DFT (r2SCAN) run on double perovskite CaO6Sr2W [P2_1/c, No. 14] finished: unit-cell edge length b = 5.877 Å; vs experiment: a = 5.77, b = 5.854 Å (powder X-ray diffraction, on the paper's own axes)
r2SCAN+rVV10 run on K3Cu3Th2S7 [Cmcm] finished: heat of formation = -1.53 eV/atom
B3LYP run on diamond cubic Si [Fd-3m], on the r2SCAN structure finished: calculated direct gap E_g^dir = 3.83 eV; vs experiment: smallest direct gap 3.4 eV (300 K)
B3LYP run on cesium silver indium chloride double perovskite [Fm-3m, No. 225] finished: calculated direct gap E_g^dir = 2.78 eV
hybrid DFT (HSE06) run on CdSb-type zinc monoantimonide finished: polycrystalline shear modulus G = 34.0 GPa, orientation-averaged Young's modulus = 84.1 GPa, isotropic Poisson ratio ν = 0.238, C11 = 96.4 GPa, C12 = 32.1 GPa, C13 = 30.9 GPa; vs experiment: shear modulus 32.2 GPa (at 300 K, from ultrasonic elastic constants), Young's modulus 80.6 GPa (single crystal, 300 K, Hill average of ultrasonic elastic constants), Poisson's ratio 0.253 (single crystal, 300 K, Hill average of ultrasonic elastic constants)
DFT (PBEsol) run on α-selenium(IV) oxide finished: cell length a = 8.355 Å, c = 5.078 Å; vs experiment: a = 8.35, c = 5.08 Å (selenolite, 299 K, X-ray diffraction)
HSE06+D3 run on alpha-beryllia finished: polycrystalline shear modulus G = 171 GPa, orientation-averaged Young's modulus = 413 GPa, isotropic Poisson ratio ν = 0.209, C11 = 479 GPa, C12 = 136 GPa, C13 = 95.0 GPa; vs experiment: shear modulus 165 GPa (polycrystal, 293 K), Young's modulus 380 GPa (ceramic, 298 K), Poisson's ratio 0.26 (ceramic, 99.5% BeO), C11 470 GPa (bromellite), C12 125 GPa (from X-ray data), C13 88.48 GPa (single crystal, 300 K)
r2SCAN+rVV10 with independent particles and r2SCAN+rVV10's gap run on BiSbSe2Te [R3m, No. 160], using the r2SCAN-rVV10 relaxed structure finished: electronic contribution to the dielectric constant = 23.6; vs experiment: BiSbSe2Te (alloy, R-3m): electronic permittivity 35 (in the basal plane, infrared reflectance and interference fringes)
PBE0 run on barite-type potassium chlorate(VII) (remark: of the electrons alone, at long wavelengths) finished: refraction index = 1.44, birefringence Δn = 0.00308; vs experiment: refractive index 1.4724 (at 589 nm, tabulated value at the sodium D line)
B3LYP run on terbium manganite (TbMnO3) [Pnma, No. 62] (remark: 4f moments left out) finished: Mn spin moment = 3.25 Bohr magnetons; vs experiment: ordered moment 3.9 μB (single crystal, for Mn, 15 K, neutron diffraction)
optB88-vdW run on dioptase (CuSiO3·H2O) finished: cell length a = 14.680 Å, c = 7.813 Å; vs experiment: a = 14.61, c = 7.8 Å (dioptase (phenacite type))
DFT (PBE) run on AlB2-type erbium disilicide finished: heat of formation = -0.49 eV/atom